[DFT (r2SCAN)] Ba2H3Br (P-3m1), [11-20]–[1-100] shear strain: +3%: lowest zone-center optical phonon frequency (negative if imaginary) = 68.12 cm⁻¹, mean high-frequency relative permittivity = 3.932, directionally averaged long-wavelength refractive index = 1.983
[DFT-PBEsol] Ag2BeI4 (I-42m): lowest zone-center optical phonon frequency (negative if imaginary) = 30.35 cm⁻¹, mean high-frequency relative permittivity = 4.786, κl,avg (300 K) = 0.639 W m⁻¹ K⁻¹, lattice thermal conductivity perpendicular to the c axis at 300 K = 0.537 W m⁻¹ K⁻¹, κL along the c axis at 300 K = 0.841 W m⁻¹ K⁻¹, lattice thermal conductivity (κxx + κyy + κzz)/3 at 300 K with one isotope per element = 0.639 W m⁻¹ K⁻¹
[HSE06+D3(BJ)] hexagonal GaTe: lowest zone-center optical phonon frequency (negative if imaginary) = 25.28 cm⁻¹
[DFT-PBEsol] GaPdO2 (R-3m): lowest zone-center optical phonon frequency (negative if imaginary) = 137.6 cm⁻¹, phonon contribution to the basal-plane electrical resistivity at 300 K = 3.106 μΩ-cm, ρph(300 K) along c = 64.61 μΩ-cm, EPC constant λ = 0.067, 300 K electron mean free path = 54.66 nm
[hybrid DFT (HSE06)] Cd5OSe4 (I-4m2): lowest zone-center optical phonon frequency (negative if imaginary) = 32.58 cm⁻¹
[GFN1-xTB (tight binding)] ZrSi4C5 (P3m1): lowest zone-center optical phonon frequency (negative if imaginary) = 52.76 cm⁻¹
[DFT-PBEsol] In2Al2SbAs3 (P-4m2): lowest zone-center optical phonon frequency (negative if imaginary) = 34.52 cm⁻¹
[DFT-PBEsol] MoCs2OF5 (I4mm), ε_biax = -3.6% in the (001) plane: lowest zone-center optical phonon frequency (negative if imaginary) = 43.18 cm⁻¹
[r2SCAN+D3(BJ)] ε-InSe: lowest zone-center optical phonon frequency (negative if imaginary) = 17.40 cm⁻¹, κl,avg (300 K) = 7.740 W m⁻¹ K⁻¹, lattice thermal conductivity perpendicular to the c axis at 300 K = 11.06 W m⁻¹ K⁻¹, κL along the c axis at 300 K = 1.089 W m⁻¹ K⁻¹, lattice thermal conductivity (κxx + κyy + κzz)/3 at 300 K with one isotope per element = 7.897 W m⁻¹ K⁻¹; vs experiment: InSe (R3m): thermal conductivity = 8.5 W/(m K) (in the basal plane, 295 K, beam-offset time-domain thermoreflectance), thermal conductivity = 0.76 W/(m K) (along c, 295 K, time-domain thermoreflectance); InSe (γ, R3m): thermal conductivity = 1.74 W/(m K) (along c)
[DFT-PBEsol] ScCu2In3 (P6/mmm): lowest zone-center optical phonon frequency (negative if imaginary) = -62.08 cm⁻¹
[optB88-vdW] SnHfSe3Te (P3m1): lowest zone-center optical phonon frequency (negative if imaginary) = 25.69 cm⁻¹
[DFT (r2SCAN)] Be2SSe (I-42d): lowest zone-center optical phonon frequency (negative if imaginary) = 166.2 cm⁻¹, κl,avg (300 K) = 56.53 W m⁻¹ K⁻¹, lattice thermal conductivity perpendicular to the c axis at 300 K = 54.48 W m⁻¹ K⁻¹, κL along the c axis at 300 K = 60.64 W m⁻¹ K⁻¹, lattice thermal conductivity (κxx + κyy + κzz)/3 at 300 K with one isotope per element = 67.92 W m⁻¹ K⁻¹
[DFT-PBEsol] Mn2As (P4/nmm): lowest zone-center optical phonon frequency (negative if imaginary) = 68.36 cm⁻¹
[hybrid DFT (HSE06)] CdZnSeTe (P3m1), -4.5% biaxial strain in the (0001) plane: lowest zone-center optical phonon frequency (negative if imaginary) = 23.34 cm⁻¹
[PET-OMAD-S (machine-learned potential)] Hg4MgS4Se (R3m): lowest zone-center optical phonon frequency (negative if imaginary) = 15.66 cm⁻¹
[DFT-PBEsol] Al2MnV (F-43m), -2% uniaxial deformation along [110]: lowest zone-center optical phonon frequency (negative if imaginary) = 207.1 cm⁻¹
[DFT (r2SCAN)] Ca4LiP3N6 (Im-3m): lowest zone-center optical phonon frequency (negative if imaginary) = -639.3 cm⁻¹
[DFT-PBEsol] Al2NiRh (Cmmm): lowest zone-center optical phonon frequency (negative if imaginary) = 123.4 cm⁻¹
[DFT (r2SCAN)] Cd2BeSe3 (P3m1): lowest zone-center optical phonon frequency (negative if imaginary) = 22.66 cm⁻¹, mean high-frequency relative permittivity = 6.248, directionally averaged long-wavelength refractive index = 2.500
[DFT (r2SCAN)] CuLaGe2 (R-3m): lowest zone-center optical phonon frequency (negative if imaginary) = 101.7 cm⁻¹, phonon contribution to the basal-plane electrical resistivity at 300 K = 40.85 μΩ-cm, ρph(300 K) along c = 86.02 μΩ-cm, EPC constant λ = 0.401, 300 K electron mean free path = 8.432 nm
[DFT (r2SCAN)] KSc2NbO6 (R3), on the lattice of KLu2NbO6: lowest zone-center optical phonon frequency (negative if imaginary) = 93.71 cm⁻¹, mean high-frequency relative permittivity = 4.141, directionally averaged long-wavelength refractive index = 2.035, optical birefringence (extraordinary minus ordinary) = -0.079
[DFT (r2SCAN)] MgSr5O6 (C2/m), ε_biax = +2% in the (100) plane: lowest zone-center optical phonon frequency (negative if imaginary) = -121.3 cm⁻¹, mean high-frequency relative permittivity = 3.530, directionally averaged long-wavelength refractive index = 1.879
[r2SCAN+D3(BJ)] LiNaK2SSe (Pmm2), ε_biax = -1% in the (100) plane: lowest zone-center optical phonon frequency (negative if imaginary) = 83.39 cm⁻¹, mean high-frequency relative permittivity = 3.478, directionally averaged long-wavelength refractive index = 1.865
[DFT (r2SCAN)] GaLa3O6 (Cmc21), P = 12 GPa: lowest zone-center optical phonon frequency (negative if imaginary) = 64.14 cm⁻¹, mean high-frequency relative permittivity = 4.105, directionally averaged long-wavelength refractive index = 2.026